DFT results

| Formula | Symmetry | System | lab value | Theory | Remark | Result |
|---|---|---|---|---|---|---|
| Hf3Ta2CrN6 | P3m1 | - | - | sX-LDA | - | calculated band gap Eg 0.00 eV |
| CuC4N6 | P4_2/mnm | on the lattice of MnC4N6 | unstrained CuC4N6 (Pnnm): ordered moment 1.05 μB (powder, for Cu) | PBEsol | - | elastic tensor component C44 8.55 GPa; maximum site-projected spin moment 0.625 μB; Hill-averaged Poisson ratio 0.281 |
| KLuTe2 | R-3m | - | - | LDA | - | harmonic average of the effective mass of holes over crystal directions 0.277 m_0 |
| NbCo3Ge2 | P4/mmm | - | - | LDA | - | electronic DOS in a window of about ±0.2 eV centered on the Fermi energy 0.944 states/eV per atom |
| AgScSe2 | P3m1 | - | - | PBEsol+U | - | calculated minimum direct energy gap 1.376 eV |
| BaNiO3 | P6_3mc | -1% biaxial strain in the (10-10) plane | unstrained BaNiO3 (P63mc): c = 4.832 Å (powder, hexagonal) | PBEsol | - | unit-cell edge length c 4.743 Å; crystallographic density Dx 6.354 g/cm³; mean nearest-neighbor separation 2.048 Å; smallest first-neighbour distance of barium 2.770 Å; longest Ba–neighbour distance in the first coordination sphere 3.453 Å; lattice strain perpendicular to the (10-10) planes 0.553 % |
| CoAu3 | I4/mmm | - | - | MACE-MPA-0 (machine-learned potential) | not the ground state | B0 145 GPa |
| rock-salt ZnO | Fm-3m | -1% uniaxial strain along [111] | unstrained ZnO (P63mc): band gap 3.2 eV (300 K) | HSEsol | - | calculated minimum direct energy gap 3.827 eV |